Computed values

AuB2 (P6/mmm) by hybrid DFT (HSE06) → calculated Eg 0.00 eV
NbSeS (C2/m) by HSE06+D3(BJ) → calculated Eg 0.00 eV
Ga2ZnIr4Fe (P4/mmm) by DFT (LDA) → calculated Eg 0.00 eV
Co4FeW (F-43m) by LDA (VWN) → calculated Eg 0.00 eV
In2RhY (Cmcm) by SCAN+rVV10 → calculated Eg 0.00 eV
In2AlPBi2 (I-4m2) by HSE03 → calculated Eg 0.00 eV
SiS2, sheet, two layers, parallel, S over a deeper S by HSE12s → calculated Eg 2.26 eV
IrNbSi (F-43m) by DFT-PBEsol → calculated Eg 0.43 eV
CMo2 (P-3m1) by MS2 → calculated Eg 0.00 eV; vs measured: MoC0.5 (alloy, β, hexagonal, P63/mmc): band gap 0 eV (a metal, no gap)
Sn2PbS2Te (Cmc21) by mBJ → calculated Eg 1.65 eV
Nb2TaSiGe (Cmmm), 2/2 SL by DFT-PBEsol → calculated Eg 0.00 eV
tausonite (TiSrO3) by hybrid DFT (HSE06) → calculated Eg 3.33 eV; vs measured: band gap 3.2 eV (cubic perovskite)
VTaSi4 (P4/mmm), 1/1 SL by WC → calculated Eg 0.00 eV
Au3RhHf2 (P4mm) by rMS-RPBEl → calculated Eg 0.00 eV
Au2VTa5 (P-4m2) by DFT (LDA) → calculated Eg 0.00 eV
Ti2Mn (I4/mmm) by v2-sregTM → calculated Eg 0.00 eV
CdCaSi2O6 (P4/mmm), 1/1 SL by DFT (r2SCAN) → calculated Eg 3.17 eV
Au2Ag2Pd (Pmmn), 2/2 SL by DFT-PBEsol → calculated Eg 0.00 eV
A-type Gd2O3 by DFT-PBEsol → calculated Eg 3.00 eV; vs measured: Gd2O3 (Ia-3): band gap 5.3 eV (approximate)
SnS (P21/m) by r2SCAN+rVV10 → calculated Eg 0.39 eV; vs measured: SnS (orthorhombic layered, Pnma): band gap 1.15 eV (80 K, optical absorption)
LaFI2, 2D sheet, bilayer, 0° twist, I atop I by rev-vdW-DF2 → calculated Eg 2.55 eV
RuFeV2 (Pmma), 4/4 SL by DFT (r2SCAN) (remark: doubtful) → calculated Eg 0.00 eV
ZnMgO2 (P3m1), 1/1 SL by M06-SX → calculated Eg 3.79 eV; vs measured: Mg0.5Zn0.5O (alloy): band gap 4.5 eV (film)
PtYbSb (F-43m) by MGGAC (remark: 4f levels left out) → calculated Eg 0.00 eV
Al2PdNiTc2Ti2 (P-4m2), 1/1 SL by hybrid DFT (HSE06) → calculated Eg 0.00 eV
AuLaO3 (Ama2) by PBEsol0 → calculated Eg 4.12 eV
NbKO3 (P4mm) by r2SCAN+rVV10 → calculated Eg 1.99 eV
PbSnO2 (Pm), 3/3 SL by DD-r2SCANH → calculated Eg 2.59 eV
ThSnS3 (P21/m) by hybrid DFT (HSE06) → calculated Eg 1.62 eV
Mo3W3Si2 (R-3), 2 + 2 superlattice by vdW-DF3-opt1 → calculated Eg 0.00 eV
InTi3Zr3Hf (P3m1), 2/2 SL by DFT-PBEsol → calculated Eg 0.00 eV
HfSSe, sheet, two layers, parallel, Se over Hf by DFT (LDA) → calculated Eg 0.36 eV